Calculated properties

BiAgP₂Se₆ (space group R3̄), on the r2SCAN+rVV10 structure; HSE06 with spin-orbit coupling; calculated minimum direct energy gap: 1.59 eV [measured: smallest direct gap = 1.67 eV (20 K, micro-thermoreflectance)]
Ba5Ta4O15 (space group P-3m1); DFT (PBEsol); high-frequency dielectric constant: 4.85
Magnéli phase V₅O₉; r²SCAN+U; volume: 10.1 Å³/atom [measured: volume = 10.00 Å³/atom (diffraction)]
MnB₄ (space group P2₁/c); MS2; incompressibility: 281 GPa [measured: bulk modulus = 254 GPa (monoclinic, Peierls-distorted, synchrotron powder X-ray diffraction in diamond anvil cell)]
monoclinic NiP₂; AM05; volume: 14.2 Å³/atom [measured: volume = 14.50 Å³/atom (diffraction)]
AlTi₃C₂ (space group P6₃/mmc); MS2 (remark: without LO-TO splitting); highest phonon wavenumber at q = 0 (without LO–TO splitting): 677 cm^-1 [measured: highest zone-centre phonon = 658 cm⁻¹ (Raman scattering)]
Mg2Si (space group Fm-3m); r2SCAN meta-GGA; volume: 21.1 Å³/atom [measured: volume = 21.34 Å³/atom (diffraction)]
Fe₂CoO₄ (space group Imma); r2SCAN meta-GGA; formation energy: -1.56 eV per atom [measured: Fe2CoO4 (Fd-3m): formation enthalpy = -1087.8 kJ/mol]
famatinite-type Cu₃SbSe₄; HSE06 hybrid DFT; elastic stiffness constant C33: 81.6 GPa; elastic stiffness constant C44: 36.8 GPa; elastic stiffness constant C66: 37.6 GPa
Zn₂Ca (space group Imma); optB88-vdW; volume: 20.8 Å³/atom
hcp Mg (space group P63/mmc); DFT (PBEsol); lattice constant a: 3.175 angstrom; c-axis lattice parameter: 5.157 angstrom [measured: a = 3.209, c = 5.213 Å (hcp, 293 K)]
triclinic WCuO₄; PBE0; polycrystalline shear modulus G: 53.9 GPa; E_iso: 137 GPa; effective isotropic Poisson ratio: 0.275; elastic stiffness constant C11: 182 GPa; elastic stiffness constant C12: 102 GPa; elastic stiffness constant C13: 99.3 GPa